Computed values

Fe$_{6}$Co$_{2}$Pt (space group Immm, orthorhombic)
functional: DFT-HSE06
calculated energy gap: 0.0 eV

Rb$_{2}$CuAgZn$_{2}$S$_{4}$ (space group C2/m, monoclinic)
functional: DFT-PBEsol
ΔH$_{mix}$ relative to RbAgZnS$_{2}$ (Cmme) and RbCuZnS$_{2}$ (Cmme): -0.423 meV atom⁻¹

Ti2NbIn (space group Fm-3m), (110) surface, 9.2 Å film
functional: DFT-HSE06
calculated energy gap: 0.0 eV

Zr$_{8}$AlIn$_{3}$ (space group Imm2, orthorhombic)
functional: MACE-MPA-0 (machine-learned potential)
cell volume per atom: 22 Å³/atom

LaAu2GaSi (space group P4/nmm), neutral Si vacancy, 40-atom cell, from the pure elements
functional: DFT-PBEsol
E$_{form}$: 2.0 eV

HfNbTaTiC$_{4}$ (space group P$\bar{1}$, triclinic)
functional: DFT (LDA)
DOS within ~0.4 eV of E$_{F}$: 0.297 states/eV per atom

Ti$_{6}$C$_{5}$F (space group C2/m, monoclinic), $\mathrm{O_{C}}$ center (site 2 of 3), 1 in 20
functional: DFT-r2SCAN
ΔE$_{sub}$: -3.4 eV

ScAlGe (space group Cmcm), (100) surface, 9.8 Å film
functional: DFT-HSE06
remark: doubtful: it includes the strain energy of another functional's geometry
surface formation energy: 1.3 J m⁻²

CoNiCuAl$_{2}$ (space group P3m1, trigonal), (11$\bar{2}$0) facet, 7.8 Å film
functional: mBEEF
DOS within ~0.2 eV of E$_{F}$: 0.652 states/eV per atom

NaGdSe$_{2}$ (space group R$\bar{3}$m, rhombohedral), (11$\bar{2}$0) facet, 6.2 Å film
functional: DFT-PBEsol
largest on-site spin moment: 6.932 μ_B

Mg$_{2}$Cd$_{3}$S$_{4}$Te (space group I$\bar{4}$m2, tetragonal), $\mathrm{Ag_{Cd}}$ center (next to 4 S), 1 in 15
functional: DFT-HSE06
remark: doubtful: the k-mesh, or the interpolation on it, may be too coarse
calculated largest energy gap near the Fermi level: 1.597 eV
net μ$_{spin}$ per cell: 1 μ_B

LaPt$_{2}$AlSi (space group P4/nmm, tetragonal)
functional: DFT-HSE06
DOS within ~0.4 eV of E$_{F}$: 0.538 states/eV per atom

VGaO$_{3}$ (space group Cmcm, orthorhombic), (010) facet, 18.1 Å film
functional: DFT-r2SCAN
remark: not the ground state
magnetization M: 0.4 Bohr magnetons per atom

Ta (space group Im-3m)
functional: DFT-PBEsol
cell volume per atom: 18 Å³/atom
measured: volume 18.01 Å³/atom (diffraction)

Mg$_{3}$Cd$_{3}$S$_{5}$Se (space group Pm, monoclinic), $\mathrm{Ag_{Mg}}$ center (site 3 of 3), 1 in 6
functional: DFT-PBEsol
remark: doubtful
net μ$_{spin}$ per cell: 0.442 μ_B
largest on-site spin moment: 0.084 μ_B

MgScPtCu (space group F-43m), neutral Pt vacancy, 32-atom cell
functional: DFT-r2SCAN
DOS within ~0.4 eV of E$_{F}$: 0.549 states/eV per atom

CaMg5Se6 (space group C2/m), (010) surface, 11.7 Å film
functional: DFT-HSE06
electron affinity (EA): 3.8 eV

BaNiCu$_{2}$ (space group R$\bar{3}$m, rhombohedral)
functional: r2SCAN+rVV10
cell volume per atom: 20 Å³/atom

TiNbAl$_{6}$ (space group C2/m, monoclinic)
functional: DFT-PBEsol
lowest Γ-point phonon frequency excluding acoustic modes (imaginary reported as negative): 163.0 cm-1

Cu$_{3}$Sn (space group Pm$\bar{3}$m, cubic), (311) facet, 10.3 Å film
functional: DFT-PBEsol
DOS within ~0.2 eV of E$_{F}$: 0.335 states/eV per atom

Sn2TiO4 (space group P42/mbc), Rh substituting for Ti, 1 in 4
functional: DFT-r2SCAN
a: 8.476 Å
unit-cell edge length c: 5.934 Å
average distance from the dopant site to its 6 nearest neighbors: 2.047 Å
relative change in volume per atom: -1.160 %

Ti$_{3}$Pd$_{4}$ (space group I4/mmm, tetragonal)
functional: PET-OMAD-S (machine-learned potential)
cell volume per atom: 15 Å³/atom

Li$_{2}$NiO$_{6}$I (space group R3, rhombohedral), $\mathrm{Co_{Ni}}$ center, 1 in 4
functional: DFT-PBEsol
DOS within ~0.4 eV of E$_{F}$: 0.298 states/eV per atom
near-E$_{F}$ spin polarization: 50.03 %
net μ$_{spin}$ per cell: 3.001 μ_B
largest on-site spin moment: 0.766 μ_B

Br4 Cs2 F2 Ru1 (space group I4/mmm)
functional: r2SCAN0
magnetization M: 0.2 Bohr magnetons per atom